Calculated properties

Formula; Symmetry; System; Theory; Remark; Bulk modulus [GPa]; expt.
TiP; Fm-3m; on the lattice of ScP; BLYP; -; 50; -
MnVRh10; Imm2; -; SevenNet-0 (machine-learned potential); not the ground state; 216; -
At2 Zn1; I-42d, #122; -; HSE06; -; 6; -
B4 P5 Sc1; I-4, #82; -; PET-MAD-S 1.6+D3(BJ) (machine-learned potential); -; 122; -
Cu2 La1 O4; I4₁/a, #88; -; PBEsol; -; 156; -
Mo4GaGeC2; P-6m2; -; MACE-MPA-0 (machine-learned potential); -; 188; -
Cd6 S1 Se1 Te4; Cm, #8; -; PBEsol; -; 26; -
F6 K1 Sb1; R-3, #148; -; PBEsol; -; 14; -
HfNi6Sb; P4/mmm; -; SevenNet-l3i5 (machine-learned potential); -; 189; -
Al1 In3 N1 P3; P3m1, #156; -; PBEsol; -; 80; -
AuS2Cl; C2221; -; LDA; doubtful: it relaxed to a cell whose proportions differ from the given one's by over 8%; 33; -
CsCa2BiO5; Immm; -; MACE-MPA-0 (machine-learned potential); -; 82; -
C1 In2 Pb1; P6₃/mmc, #194; -; HISS; -; 71; -
Ni1 Pt3 Si4 Sr2; P-4m2, #115; -; PBEsol; -; 124; -
Li1 Mg1 Pb1 Pt1; F-43m, #216; -; HSE06; -; 80; -
ThS; Fm-3m; -; PBEsol; -; 132; bulk modulus 145 GPa (high-pressure X-ray diffraction)
Al1 Ga4 La2 Li3; P-4m2, #115; -; PET-OMat-S (machine-learned potential); -; 50; -
Li1 Pt1 V1 Zn1; F-43m, #216; -; PET-OMat-S (machine-learned potential); -; 155; -
Mg2ZnSnO4; C2/m; -; PBEsol; doubtful: it relaxed to a cell whose proportions differ from the given one's by over 8%; 133; -
Fr2 H4 Ni1; I4/mmm, #139; -; r2SCAN; -; 13; -
Ca2IrNi3P4; P-4m2; -; PET-OMat-S (machine-learned potential); -; 128; -
Au1 Cs5 O2 Te1; P4/mmm, #123; -; PBEsol; -; 21; -
C₂₀H₁₃Br₂Sb; P-1, #2; -; rVV10; doubtful: it relaxed to a cell whose proportions differ from the given one's by over 8%; 12; -
Cu4 Lu1; I4/m, #87; -; r2SCAN; -; 112; -